Simulation summary

compound, space group, system, method, result, measured
CaGa2Si2O8, P-1, -, r²SCAN+rVV10, bulk modulus 82 GPa, -
calcium zinc germanide (Ca2Zn5Ge), P2_1/m, -, r²SCAN, calculated band gap 0.00 eV, -
yttrium gallium oxide (Y3GaO6), Cmc2_1, -, HSE06, net magnetic moment 0.00 μB per atom, -
potassium protactinium fluoride (K2PaF7), C2/c, -, r²SCAN, volume 15.3 Å³ per atom, "volume = 15.15 Å³/atom (100 K, diffraction)"
Sc4Ge3O12, P-1, -, r²SCAN, shear modulus 101 GPa; Young's modulus 260 GPa, -
Zr-Fe-Ni compound Zr2FeNi6, C2/m, (11-1) facet, r²SCAN, surface energy 2.32 J/m², -
silver zinc fluoride (AgZn2F5), Cmcm, -, r²SCAN0, "electronic permittivity 2.35; lowest optical vibration at Γ 50 cm⁻¹; highest vibration at Γ, with the longitudinal shift 500 cm⁻¹", -
Fe4CoGe, P4/mmm, -, PBEsol, density 8.76 g/cm³; energy above competing phases 86 meV/atom; states at Fermi level 0.42 per eV per atom, -
BiZn2O2(AsO4), Pnma, -, r²SCAN+rVV10, volume 12.8 Å³ per atom, -
strontium niobium oxide (Sr4Nb2O9), P-3c1, -, "r²SCAN, of the electrons alone, at long wavelengths", birefringence 0.037; refractive index 1.928, -
calcium cadmium zinc selenide (CaCdZn2Se4), I-42m, (102) facet, r²SCAN+rVV10, surface energy 0.48 J/m², -
indium gallium oxide (In3GaO6), Ia-3, -, "r²SCAN with the gap of HSE06, with independent particles", film's extinction coefficient k at 633 nm 0.00; film's refractive index n at 633 nm 2.02, -
Ti-Nb-Cu compound TiNbCu, P4/nmm, -, r²SCAN, calculated band gap 0.00 eV, -
titanium selenide (Ti5Se8), C2/m, -, "Meep, on r²SCAN+rVV10", wire-grid extinction ratio at 193 nm 17.8 dB; wire-grid transmittance at 193 nm 27 %, -
MgGa3, Pm-3m, -, r²SCAN, bulk modulus 58 GPa, -
Ti4CuGa3Ge2, P2/m, -, r²SCAN, volume 15.1 Å³ per atom, -